Calculated properties

formula  symmetry  case  functional  remark  total magnetic moment per atom [μB per atom]  experiment
Y2CoWO6  #148  on the lattice of Y2CoCrO6  r²SCAN  -  0.30  -
PtNi7  P-6m2  -1.2% biaxial strain in the (0001) plane  r2SCAN+rVV10  -  0.67  -
Ti3PtAu2  #123  -  HSE06  -  0.56  -
Ca2Co2CuO5  #38  +2% biaxial strain in the (001) plane  HSE06  doubtful: the result may owe much to the strain of another method's geometry  0.50  -
MnAu2Ag6  #2  +2% uniaxial strain along [100], other dimensions held  WC  -  0.47  -
CrGaBr2F  #123  spins alternating (001) planes  r²SCAN  -  0.00  -
RhPd3  #59  -  HSEsol  -  0.73  -
Ir3Fe3Cu2  #65  -3.6% biaxial strain in the (001) plane, other dimensions held  r²SCAN  -  1.28  -
BaCuMnSe3  #11  -  vdW-DF  -  0.67  -
Fe13Ga3  #38  -  PBEsol  -  1.75  -
UPd5Al2  #139  -  vdW-DF-cx  -  0.27  -
Co3Zn4  #166  -  HISS  -  0.80  -
Sc6IrCo5  #65  +3% uniaxial strain along [001]  HSE06  -  0.09  -
TiFePt2  I4/mmm  -  r2SCAN-L  -  0.63  -
KVSe2O8  #12  on the lattice of KVS2O8  SCAN  -  0.17  -
SmCo3B2  #191  -1.2% uniaxial strain along [0001]  PBEsol+SOC  -  0.81  unstrained SmCo3B2 (P6/mmm): saturation moment per atom 0.03 μB (powder, 4.2 K, magnetization in fields to 5 T)
Na2InFeO4  P2/m  -  HSE06  -  0.00  -
SrEu3Mg4  #123  -  PBEsol+U  -  2.72  -
CoNi3Se4  #215  -1% biaxial strain in the (110) plane  LDA  -  0.13  -
NaFeO6I  #149  at 5 GPa  PBEsol  -  0.22  -
ZrTiVTe6  Cm  -  r²SCAN  not the ground state  0.20  -
Zr2MnPt9  P4/mmm  -  r²SCAN  -  0.41  -
Pd4MnNi4  #139  -  HSE12s  -  0.97  -
TiVNb2S8  #164  -  LDA  -  0.06  -